rVV10 predicts that rocksalt europium monoxide has a lattice constant a of 5.064 Å. In the lab, it shows a = 5.16 Å (B1 (NaCl)).
RPBE gives reedmergnerite (NaSi3BO8) a lattice constant a of 6.950 Å, a lattice constant b of 7.392 Å, a lattice constant c of 7.620 Å, a cell angle α of 114.46 degrees, a cell angle β of 101.19 degrees and a cell angle γ of 106.46 degrees. In experiments on it, a = 7.839, b = 12.373, c = 6.807 Å (triclinic feldspar, B ordered in T1o, single crystal, 300 K, C-1 setting, single-crystal X-ray diffraction, on the paper's own axes).
PBE0 predicts that C15 NbCr2 in Fd-3m has a lattice constant a of 6.870 Å. Experiment gives it a = 6.99 Å.
LDA predicts that Heusler Co2TiSn in Fm-3m has a lattice constant a of 5.938 Å. In experiments on it, a = 6.076 Å (diffraction).
PBE0 gives σ-Ta2Al in P42/mnm a lattice constant a of 9.916 Å and a lattice constant c of 5.191 Å. Experiment gives it a = 9.828, c = 5.232 Å (Nb2Al type).
MS2 predicts that rock-salt LiCl in Fm-3m has a lattice constant a of 5.086 Å. Measurements on it find a = 5.14 Å (298 K).
rVV10 predicts that TlAsSe2 in P21/c has a lattice constant a of 6.340 Å, a lattice constant b of 24.167 Å, a lattice constant c of 12.817 Å and a cell angle β of 109.78 degrees.
PBE+D3 predicts that orthorhombic Cs2Hg3S4 in Ibam has a lattice constant a of 6.325 Å, a lattice constant b of 11.643 Å and a lattice constant c of 14.374 Å. In the lab, it shows a = 6.278, b = 11.601, c = 14.431 Å (293 K, diffraction, on the paper's own axes).
HSE06 predicts that tetragonal holmium orthovanadate in I41/amd has a lattice constant a of 7.095 Å and a lattice constant c of 6.235 Å. As measured, it has a = 7.122, c = 6.289 Å (tetragonal zircon type, 300 K, powder XRD).
SCAN gives cubic thallium vanadium sulfide in I-43m a lattice constant a of 7.565 Å. Experiment gives it a = 7.497 Å (cubic).
rev-vdW-DF2 gives monoclinic lithium zirconate a lattice constant a of 5.365 Å, a lattice constant b of 9.058 Å, a lattice constant c of 5.394 Å and a cell angle β of 111.74 degrees. Experimentally, it has a = 5.427, b = 9.031, c = 5.423 Å (powder X-ray diffraction, on the paper's own axes).
rev-vdW-DF2 gives L21 Pd2HfAl a lattice constant a of 6.390 Å. Experimentally, it has a = 6.37 Å (L2_1, polycrystal, powder XRD Rietveld).
rVV10 gives orthorhombic zinc monoantimonide a lattice constant a of 6.377 Å, a lattice constant b of 7.858 Å and a lattice constant c of 8.254 Å. When it is measured, a = 6.205, b = 7.746, c = 8.103 Å (orthorhombic ZnSb, 300 K, powder XRD, on the paper's own axes).
RPBE gives δ-MoN in P63mc a lattice constant a of 5.776 Å and a lattice constant c of 5.686 Å. In the lab, it shows a = 5.725, c = 5.608 Å (hexagonal, superstructure cell with doubled axes).
BEEF-vdW gives hexagonal YAuGe in P63mc a lattice constant a of 4.506 Å and a lattice constant c of 7.355 Å. Measurements on it find a = 4.41, c = 7.309 Å (diffraction).
PBE0 gives orthorhombic Ba3Gd2P4S16 in Pbcn a lattice constant a of 19.350 Å, a lattice constant b of 10.384 Å and a lattice constant c of 12.871 Å. Experiment gives it a = 19.127, b = 10.28, c = 12.648 Å (293 K, diffraction, on the paper's own axes).
optB86b-vdW predicts that CoGa3 in P42/mnm has a lattice constant a of 6.224 Å and a lattice constant c of 6.430 Å. When it is measured, a = 6.242, c = 6.441 Å (powder X-ray diffraction with Si internal standard).
HSE06 gives molybdite (molybdenum trioxide) (remark: it relaxed far from the starting structure) a lattice constant a of 16.368 Å, a lattice constant b of 3.652 Å and a lattice constant c of 3.908 Å. In experiments on it, a = 13.864, b = 3.698, c = 3.958 Å (powder X-ray diffraction, on the paper's own axes).
BLYP predicts that C14 Laves phase TaFe2 has a lattice constant a of 4.833 Å and a lattice constant c of 7.986 Å. When TaFe2 (P63/mmc) is measured, a = 4.833, c = 7.868 Å.
r²SCAN+D3 gives marcasite-type ruthenium diphosphide in Pnnm a lattice constant a of 5.099 Å, a lattice constant b of 5.879 Å and a lattice constant c of 2.878 Å. Measurements on it find a = 5.117, b = 5.891, c = 2.871 Å (diffraction, on the paper's own axes).
BEEF-vdW predicts that cubic Ca3Cr2Si3O12 in Ia-3d has a lattice constant a of 12.145 Å. Measurements on it find a = 11.97 Å (uvarovite).
r²SCAN+rVV10 gives monoclinic lithium carbonate a lattice constant a of 8.325 Å, a lattice constant b of 4.963 Å, a lattice constant c of 6.045 Å and a cell angle β of 114.62 degrees. In experiments on Li2CO3 (C2/c), a = 8.345, b = 4.975, c = 6.16 Å (4 K, neutron powder diffraction, on the paper's own axes).
AM05 predicts that monoclinic dithallium tritelluride in Cc has a lattice constant a of 11.867 Å, a lattice constant b of 6.695 Å, a lattice constant c of 10.187 Å and a cell angle β of 121.57 degrees.
BLYP gives orthorhombic CsGdCdSe3 in Cmcm a lattice constant a of 4.444 Å, a lattice constant b of 16.804 Å and a lattice constant c of 11.585 Å. In experiments on it, a = 4.278, b = 15.832, c = 11.155 Å (153 K, diffraction, on the paper's own axes).